Compound  Space group  System  experiment  Method  Formation energy per atom [eV per atom]
MgV<sub>2</sub>Se<sub>4</sub>  Pmc2<sub>1</sub>  -  -  r2SCAN+rVV10  -1.05
Ca<sub>2</sub>SnI<sub>3</sub>  R-3m  -  -  r2SCAN+rVV10  -1.52
Fe<sub>2</sub>SiO<sub>3</sub>Se  I4/mmm  -  -  r2SCAN+rVV10  -1.76
Ti<sub>4</sub>GeN<sub>2</sub>  Cmcm  -  -  r2SCAN  -1.41
Ba<sub>2</sub>TiSiP<sub>4</sub>  I-4  -  -  r2SCAN  -0.92
Ag<sub>3</sub>Sn<sub>6</sub>As  P4/nmm  no spin  -  r2SCAN  0.09
NiFe2V4B7N7Br6Cl8  P1  -  -  r2SCAN+rVV10  -1.32
La2PtP2O2  P-421m  no spin  -  r2SCAN+rVV10  -2.47
BaIn<sub>2</sub>BiSb  R-3m  -  -  r2SCAN+rVV10  -0.59
CoRuO<sub>2</sub>(BO<sub>3</sub>)  P2<sub>1</sub>  -  -  r2SCAN+U  -1.66
BaAg2O2  I41/amd  -  -  r2SCAN  -1.28
Bi2FeO5  P1  -  -  r2SCAN+U+rVV10  -1.38
GaC  P-1  -  -  r2SCAN+rVV10  0.04
Sr<sub>7</sub>Tc<sub>9</sub>O<sub>27</sub>  P-31m  -  -  r2SCAN  -2.25
CoMnFeCrN<sub>4</sub>  I-4  -  -  r2SCAN  -0.34
BaGa4C5  P-1  -  -  r2SCAN+rVV10  -0.21
SrAuSnF<sub>7</sub>  Ima2  -  -  r2SCAN  -2.78
Mn<sub>2</sub>C  Pnnm  -  -  PBEsol  -0.06
TcTe<sub>3</sub>O<sub>8</sub>  Ia-3  -  -  r2SCAN  -1.22
G-type La<sub>2</sub>Si<sub>2</sub>O<sub>7</sub>  -  -  -  HSE06  -3.36
LaCoO3  P-1  -  LaCoO3 (R-3c): formation enthalpy -1232 kJ/mol (powder, 298.15 K, acid solution calorimetry)  r2SCANh  -2.62
SrFe<sub>2</sub>SiO<sub>5</sub>  P4/nmm  -  -  r2SCAN+U  -2.27
HfSiO<sub>4</sub>  I4<sub>1</sub>/amd  -  formation enthalpy -2050.6 kJ/mol (hafnon (zircon structure), 298 K, drop solution calorimetry)  PBE0  -3.32
MgAl<sub>3</sub>O  P-3m1  -  -  r2SCAN  -1.06